FeCuAl (100) [P4/nmm], 4.4 Å thick film; HSE06; density of states within about 0.2 eV of the Fermi level 0.425 states/eV per atom; spin polarisation near the Fermi level -50.74 %; largest spin moment on one atom 3.198 μB
YHBrI [R3m], two-dimensional (2D) nanosheet, number of layers: 2; r2SCAN+D3(BJ) (remark: doubtful); electron affinity 2.96 eV
LaScPt2Ge2 [P-3m1]; PET-OMAD-S (machine-learned potential); shear modulus (Hill average) 48.55 GPa; Young's modulus (Hill average) 128.0 GPa; elastic constant C11 225.2 GPa; elastic constant C12 109.2 GPa; elastic constant C13 69.71 GPa; elastic constant C33 147.5 GPa
Cs2CaCl2I2 (100) [I4/mmm], 13.5 Å thick film; HSE03; calculated smallest direct gap 4.436 eV
Sn2SSe3 [P2/m]; rev-vdW-DF2; calculated band gap 0.48 eV
PtPd3Al3Ge [R3], neutral O_i, 32-atom simulation cell; TM; density of states within about 0.4 eV of the Fermi level 0.195 states/eV per atom
MgCdHg6S8 [P-42m], Br_S (next to 1 Cd and 3 Hg), site fraction 1/16; SG4 (remark: doubtful: it includes the strain energy of another functional's geometry); substitution energy -0.03 eV
Ti4Ni3PtGe4 [P-43m]; r2SCAN+rVV10; formation energy -0.79 eV per atom
Ti4Nb4Zn (100) [I4/mmm], 4.7 Å thick film; BEEF-vdW (remark: doubtful: it includes the strain energy of another functional's geometry); surface energy 2.11 J/m²
La6GaSn2 (10-10) [P-62m], 7.1 Å thick film; AM05; density of states within about 0.2 eV of the Fermi level 1.369 states/eV per atom
Hf5Ge3N [P63/mcm], neutral V_Hf (17-fold site), 36-atom host supercell, chemical potentials taken from the elemental phases; HSE06 (remark: doubtful: it includes the strain energy of another functional's geometry); formation energy 3.75 eV
LiNbO3-type MgTiO3, Ir_Mg, site fraction 1/8; r2SCAN; net spin moment of the cell 1 μB; largest spin moment on one atom 0.113 μB
Mo2Ru3Co3 [P-6m2], Mn_Mo (site 2 of 2), site fraction 1/6; r2SCAN; lattice constant a 5.287 Å; lattice constant c 4.142 Å; mean distance from the doped site to its 12 nearest neighbours 2.589 Å; change in volume per atom -1.499 %
Sr8Pd12Cu4SnSb15 [Imm2]; r2SCAN; density of states within about 0.4 eV of the Fermi level 0.385 states/eV per atom
Hf2PtS3Se3, two-dimensional (2D) nanosheet; r2SCAN; lattice constant a 3.679 Å; lattice constant b 18.52 Å; height between the outermost atoms 3.332 Å
Ba2NiO4 (001) [I4/mmm], 19.3 Å thick film; HISS; work function 4.40 eV
IrCo7Si8 [R3], Mn_Co (site 3 of 3), site fraction 1/14; PBEsol; substitution energy 0.61 eV
LaIr2Si2 [Fmmm]; PBEsol (remark: doubtful: it relaxed to a cell whose proportions differ from the given one's by over 8%); volume 17.2 Å³ per atom [experimental value: LaIr2Si2 (I4/mmm): volume 17.18 Å³/atom (diffraction)]
VMoO5 [P4/n], Cr substituting for V, 1 in 4; HSE06; calculated gap between filled and empty levels 2.091 eV; net spin moment of the cell 5 μB; largest spin moment on one atom 2.089 μB
YZr4N4 [I4/m], P_N, site fraction 1/16; LDA (remark: doubtful: it includes the strain energy of another functional's geometry); substitution energy 3.15 eV
CrB-type MnB (001), 8.8 Å thick film; LDA; work function 4.42 eV
MgIrP [P21/c], (010) surface, 10.3 Å film; LDA; work function 4.44 eV
Li5ReN4 [Pmmn], Tc_Re, site fraction 1/4; PBEsol; calculated widest gap near the Fermi level 2.676 eV; calculated gap between filled and empty levels 2.676 eV
wolframite NiWO4; vdW-DF; largest spin moment on one atom 1.539 μB [experimental value: ordered moment 2.25 μB (for Ni, by neutron diffraction, on a single crystal)]